Crystal  Symmetry  Functional  Remark  Highest zone-center phonon [cm⁻¹]  experiment
Mn3TiO8  P-1, #2  PBEsol+U  without LO-TO splitting  785  -
Cs2Rb3KTa2O8  P1, #1  PBE0  without LO-TO splitting  857  -
Ge2O3  R-3c  HSE  without LO-TO splitting  964  -
lithium strontium orthophosphate  P31c, #159  r²SCAN  without LO-TO splitting  1144  -
Li2Nb4O11  R3c, #161  HSE  without LO-TO splitting  898  -
ZrTi3O8  P2, #3  HSE  without LO-TO splitting  825  -
Zn2SnGeN4  I-4  r²SCANh  without LO-TO splitting  740  -
Tl2Pb2ZrO5  C2/m, #12  r²SCANh  without LO-TO splitting  590  -
Ti2Sn3O10  Cmm2, #35  HSE  without LO-TO splitting  795  -
SrAl2O(BO3)2  R32, #155  r²SCAN  without LO-TO splitting  1289  -
TeSe4  Cc, #9  r²SCAN+D4  without LO-TO splitting  283  -
Li2Sn2Te3  R-3m, #166  r²SCANh  without LO-TO splitting  287  -
8H-carborundum  -  r²SCAN  without LO-TO splitting  965  SiC (3C (zinc blende), F-43m): highest zone-centre phonon = 797.5 cm⁻¹ (292 K, FTIR reflectance)
TaO(AsO4)  Pnma, #62  HSE  without LO-TO splitting  1097  -
zinc tantalate  R3, #146  r²SCANh  without LO-TO splitting  952  -
Hg8Mo3O13  P2/c, #13  r²SCAN+rVV10  without LO-TO splitting  921  -
Sr2TiTa2WO12  P3, #143  HSE  without LO-TO splitting  850  -
Sr2Ti5O12  Amm2, #38  r²SCAN  without LO-TO splitting  756  -
delafossite copper scandium oxide  R-3m, #166  r²SCAN+U  without LO-TO splitting  693  -
Ba2MgB6O12  R-3, #148  HSE  without LO-TO splitting  1565  -
NaBiTi2O2F8  C2, #5  r²SCANh  without LO-TO splitting  832  -
GeWO4  P213, #198  r²SCANh  without LO-TO splitting  1015  -
Li4Al2Ti5Nb4O25  P1, #1  r²SCAN  without LO-TO splitting  1003  -
CaMgCd2O4  Pmn21, #31  r²SCAN  without LO-TO splitting  542  -
Ru2SiO4  Fd-3m, #227  r²SCANh  without LO-TO splitting  825  -
NpWO6  R-3, #148  r²SCAN+U  without LO-TO splitting  943  -
AgSi2P3  Cmc21  HSEsol  without LO-TO splitting  540  -
NiAs2O4  P42/mbc, #135  r²SCAN+U  without LO-TO splitting  826  -
SnTa2MoSe3S3  P63  r²SCAN  without LO-TO splitting  380  -
BaWNF5  Cm, #8  HSE  without LO-TO splitting  1127  -
Sc6WO12  R-3  HSE  without LO-TO splitting  859  -
CsYO2  P63/mmc  r²SCAN0  without LO-TO splitting  520  -